DFT results

Within MACE-MPA-0 (machine-learned potential), PdIr3Si8 (No. 65) is found to have a volume of 15.8 Å^3/atom.
The (100) surface of LaPt2GeSi (P4/nmm) (8.7 Å film) was studied in PBE, where its mean nearest-neighbour distance equals 2.601 Å, its slab thickness d between the centres of the outermost atoms equals 6.804 Å and its shortest interatomic distance equals 2.414 Å.
InSb (P3m1) was studied in PBEsol, where its unit-cell parameter a equals 4.601 Å and its lattice parameter c equals 7.577 Å.
The (0001) face of epsilon-Lu2S3 (12.0 Å slab) was studied in AM05, where its electron affinity equals 4.70 eV.
A nanosheet of InS (No. 194) (4-layer stack) was studied in PBE+D3(BJ), where its mean nearest-neighbour distance equals 2.533 Å, its geometric thickness (center to center of the outermost atoms) equals 29.39 Å and its avg. interlayer spacing equals 8.071 Å.
Within HSE06, the (100) surface of AlVO4 (I-4m2) (7.4 Å film) is found to have a calculated Eg (direct) of 2.916 eV.
The (110) face of NaCl-type SnSe (6.3 Å slab) was studied in r2SCAN, where its mean nearest-neighbour distance equals 2.917 Å, its slab thickness d between the centres of the outermost atoms equals 4.080 Å and its shortest interatomic distance equals 2.887 Å.
The (0001) face of Fe3Ni2 (No. 166) (8.2 Å slab) was studied in LDA, where its density of states within about 0.2 eV of the Fermi energy equals 1.445 states/eV per atom, its spin polarization near EF equals -70.59 % and its largest atomic spin magnetic moment equals 3.133 μB.
Within r2SCAN, the (110) face of zinc blende MgSe (No. 216) (6.3 Å slab) is found to have a surface energy γ of 0.57 J m⁻².
InGa3As2Sb2 (P3m1) was studied in HSE06, where its calculated band gap equals 0.00 eV.
Within LDA, In substituting for Mg (In_{Mg}) (16-fold site) in Mg16ScAl12 (No. 217) (site fraction 1/16) (remark: doubtful: it includes the strain energy of another functional's geometry) is found to have an energy of substitution of 0.05 eV.
Bi4Sb2STe8 (No. 12) was studied in rVV10 (remark: doubtful: the gap is so narrow that the bands may be crossed or inverted), where its calculated band gap equals 0.06 eV.
Within MACE-MPA-0 (machine-learned potential), the (10-10) face of Hf2CrN3 (No. 164) (11.0 Å slab) is found to have a surface energy γ of 2.27 J m⁻².
Substitutional Sb (Sb_{Se}) in Se (No. 152) (5.56% Sb doping) was studied in revPBE+D3, where its calculated ε(lowest unoccupied) − ε(highest occupied) equals 0.000 eV.
Within PBEsol, the (100) face of Ru2GaP (No. 4) (14.1 Å slab) is found to have a surface energy γ of 2.28 J m⁻².
SnPb2CGe2 (I-4m2) was studied in r²SCAN+SOC, where its density of states within about 0.2 eV of the Fermi energy equals 0.224 states/eV per atom.
The (110) face of ordered Mg0.75Zn0.25O (No. 123) (4.3 Å slab) was studied in PBE, where its electron affinity equals 2.68 eV.
A nanosheet of 6R-TaSe2 (4-layer stack) was studied in PBE+D3(BJ) (remark: doubtful), where its work function equals 5.37 eV. In experiments on TaSe2 (P63/mmc), the work function is 5.5 eV (film, 4 layers, in-situ ultraviolet photoemission).
ordered Mg0.5Cd0.25Zn0.25O (No. 8) was studied in MACE-MPA-0 (machine-learned potential), where its lowest zone-centre optic mode frequency (negative when imaginary) equals 73.86 cm⁻¹.
Lu substituting for Y (Lu_{Y}) in GdYPt2Bi2 (No. 160) (site fraction 1/4) was studied in MACE-MPA-0 (machine-learned potential), where its energy of substitution equals 0.12 eV.
A nanosheet of In3Ga3Se2STe3 was studied in PBEsol (remark: doubtful), where its electron affinity equals 4.51 eV.
Sc2GeSiO7 (No. 8) was studied in SevenNet-l3i5 (machine-learned potential), where its bulk modulus equals 147 GPa.
A nanosheet of Sc3Sb3Se2STe6 was studied in PBE (remark: doubtful), where its ionization potential equals 3.55 eV.
A neutral missing S atom (v_{S}) (next to 2 Sn and 1 Ti) in TiSn3S4Se4 (No. 12) (supercell size: 24 atoms, reference: pure elements) was studied in PBEsol, where its ΔEf equals 0.96 eV.